Compound & Symmetry & Functional & Longitudinal speed of sound in a polycrystal [km/s] & Transverse speed of sound in a polycrystal [km/s] & Elastic Debye temperature [K] & experiment \\
\hline
C$_{3}$Ge$_{2}$Si$_{4}$Sn & Cm, no. 8 & PET-OMAD-S (machine-learned potential) & 7.077 & 4.084 & 546.3 & - \\
AsB$_{6}$P$_{2}$Sb$_{3}$ & P31m, no. 157 & SevenNet-l3i5 (machine-learned potential) & 6.754 & 3.779 & 508.7 & - \\
halite (ClNa) & - & PBE & 4.562 & 2.632 & 306.2 & longitudinal speed of sound = 4.51 km/s (halite, 298 K, isotropic average from elastic moduli), transverse speed of sound = 2.61 km/s (Voigt-Reuss-Hill average of measured elastic constants), Debye temperature = 308 K (calorimetric) \\
zinc blende InN & - & SevenNet-l3i5+D3(BJ) (machine-learned potential) & 5.298 & 2.599 & 345.9 & InN (wurtzite, P63mc): Debye temperature = 660 K (calorimetric, calorimetry) \\
cubic perovskite O$_{3}$SrTi & - & rigid-ion Morse (force field) & 7.676 & 4.368 & 630.2 & longitudinal speed of sound = 8.029 km/s (perovskite, 298 K, Hill average of single-crystal elastic constants, ultrasonic pulse), transverse speed of sound = 4.77 km/s (perovskite, isotropic aggregate value), Debye temperature = 490 K \\
GeHfO$_{8}$SnZr & Pm, no. 6 & PBEsol & 7.065 & 3.803 & 557.1 & - \\
Ge$_{3}$Si$_{2}$Sn$_{3}$ & Fmm2, no. 42 & PET-OMat-S (machine-learned potential) & 4.485 & 2.665 & 291.6 & - \\
GeHf$_{2}$O$_{8}$Sn & Immm, no. 71 & r2SCAN & 6.766 & 3.674 & 538.5 & - \\
AlGa$_{7}$P$_{7}$Sb & Cm, no. 8 & SevenNet-0 (machine-learned potential) & 5.182 & 2.679 & 320.0 & - \\
periclase (MgO) & - & rVV10 & 9.470 & 5.858 & 904.5 & longitudinal speed of sound = 9.692 km/s (periclase, 298 K, isotropic average from single crystal, ultrasonic interferometry), transverse speed of sound = 6.01 km/s (periclase, 298 K, isotropic average from elastic moduli), Debye temperature = 940 K (periclase, approximate value) \\
B$_{6}$TaV$_{2}$ & R-3m, no. 166 & r2SCAN & 8.901 & 5.521 & 895.4 & - \\
In4Ga4As7P & Pm & PET-OMAD-S+D3(BJ) (machine-learned potential) & 4.335 & 2.327 & 267.5 & - \\
Al$_{8}$As$_{4}$In$_{2}$P$_{5}$Sb & Cm, no. 8 & MACE-MPA-0 (machine-learned potential) & 5.888 & 3.103 & 360.6 & - \\
AsIn$_{6}$P$_{4}$Sb & C222, no. 21 & r2SCAN & 4.495 & 2.462 & 270.3 & - \\
Al$_{6}$AsP$_{3}$Sb$_{2}$ & C2, no. 5 & PET-OMat-S (machine-learned potential) & 5.920 & 3.337 & 382.4 & - \\
HfZr2Si3N8 & P1 & PBEsol & 6.701 & 3.572 & 524.8 & - \\
Cd3TeSSe & Cm & PBE & 3.451 & 1.668 & 178.8 & - \\
rock-salt HfC & Fm-3m & PET-MAD-S 1.6 (machine-learned potential) & 5.998 & 3.735 & 528.0 & Debye temperature = 461 K (NaCl type, 298 K, diffraction, X-ray Debye-Waller factors) \\
zinc-blende GaP & F-43m & PBEsol & 6.114 & 3.573 & 434.1 & longitudinal speed of sound = 6.32 km/s (298 K), transverse speed of sound = 3.75 km/s, Debye temperature = 460 K (zincblende, 0 K) \\
Zn4Te2SSe & Amm2, orthorhombic & PBEsol & 4.204 & 2.236 & 257.1 & - \\
Al$_{4}$As$_{3}$P & P-43m, no. 215 & MACE-MPA-0 (machine-learned potential) & 6.472 & 3.390 & 399.0 & - \\
AlGa$_{3}$In$_{2}$N$_{6}$ & P31m, no. 157 & SevenNet-0+D3(BJ) (machine-learned potential) & 6.749 & 3.572 & 510.5 & - \\
Al$_{5}$InN$_{2}$P$_{4}$ & Pm, no. 6 & MACE-MPA-0 (machine-learned potential) & 7.016 & 3.672 & 469.3 & - \\
zinc-blende CdTe & F-43m & RPBE & 3.022 & 1.568 & 155.5 & longitudinal speed of sound = 3.35 km/s (zincblende), transverse speed of sound = 1.7 km/s (zincblende, 300 K), Debye temperature = 158 K \\
Al$_{3}$Ga$_{2}$InP$_{6}$ & Cm, no. 8 & PET-MAD-S 1.6 (machine-learned potential) & 6.319 & 3.612 & 431.7 & - \\
ZnO & F-43m & AM05 & 5.862 & 2.673 & 392.8 & ZnO (P63mc): longitudinal speed of sound = 6.37 km/s (303 K), transverse speed of sound = 2.84 km/s (293 K); ZnO (wurtzite, P63mc): Debye temperature = 400 K (300 K) \\
BiNb$_{6}$Sb & Pm-3, no. 200 & PBEsol & 5.345 & 2.824 & 356.5 & - \\
AlBGa$_{3}$InP$_{6}$ & P1, no. 1 & MACE-MPA-0 (machine-learned potential) & 5.891 & 3.237 & 395.8 & - \\
cubic AsB & F-43m, no. 216 & PBEsol & 7.731 & 4.954 & 677.8 & Debye temperature = 800 K (zincblende) \\
Na$_{6}$PS$_{8}$Sb & P-4, no. 81 & PBE & 3.839 & 2.074 & 242.2 & - \\
Cd$_{3}$Se$_{2}$Te$_{2}$Zn & Fmm2, no. 42 & r2SCAN & 3.546 & 1.739 & 186.7 & - \\
rock-salt YP & Fm-3m & r2SCAN & 6.330 & 3.826 & 443.3 & - \\